| compound | symmetry | case | experiment | method | remark | result |
|---|---|---|---|---|---|---|
| MnNi2TiO6 | R3, rhombohedral | substitutional Co on the Ni site (site 1 of 2), 1-in-8 replacement | - | DFT (PBE) | - | M_tot per cell 5 μ_B; maximum local spin moment 2.388 μ_B |
| chalcopyrite copper gallium disulfide | I-42d, tetragonal | (110) slab, 7.6 Å thick film | - | DFT (PBE) | - | surface energy σ 0.4 J/m² |
| CaF2 (calcium fluoride) | Fm-3m, cubic | neutral F vacancy defect, calculated in a cell of 24 atoms | undoped CaF2 (Fm-3m): band gap 12.0 eV (approximate value) | revPBE | - | computed maximum gap around the Fermi energy 5.202 eV; computed HOMO-LUMO energy gap ΔEHL 0.821 eV |
| ordered Hf0.5Zr0.5 | R-3m, rhombohedral | - | - | DFT (PBE) | - | average volume per atom 23 Å³ per atom |
| Cu6BrCl5 | P31m | - | - | DFT (LDA) | - | effective mass of electrons 0.24 m₀ |
| ordered TiTa0.5Nb0.5B4 | Pmmm, orthorhombic | neutral B vacancy defect (site 2 of 2), 24-atom simulation cell, with respect to the elemental phases | - | PET-OMAD-S (machine-learned potential) | - | defect formation energy 1.7 eV |
| BiSb3Te6 | Cm, monoclinic | neutral Te vacancy defect (next to 1 Bi and 2 Sb), calculated in a cell of 30 atoms | - | PBE+D3(BJ) | doubtful: the average over energy may be far from the value at the Fermi level itself, and can even change the other way | density of states N(E) averaged over approximately EF ± 0.4 eV 0.277 states/eV per atom |
| CoCuGaAs | Pmn21, orthorhombic | (010) slab, 5.8 Å thick film | - | RPBE | - | workfunction 4.3 eV |
| PbZnS2 | Cm | (010) surface, 7.6 Å film | - | PBE0@PBE | doubtful: the cells may differ in a second way, such as a distortion that only some of them made, so their differences needn't come from the stated change | conduction band minimum below the vacuum level 2.6 eV |
| Li2VAlO4 | - | (100) film, about 10 Å thick (on the ordered crystal's own axes) | - | HSE03 | - | computed band gap 2.7 eV |
| ThNi | Pnma, orthorhombic | (100) slab, 6.9 Å thick film | - | DFT (r2SCAN) | - | density of states N(E) averaged over approximately EF ± 0.2 eV 0.901 states/eV per atom |
| half-Heusler ScPdSb | - | (110) slab, 8.9 Å thick film | bulk ScPdSb (F-43m): band gap 0.23 eV | hybrid DFT (HSE06) | - | computed band gap 0.4 eV |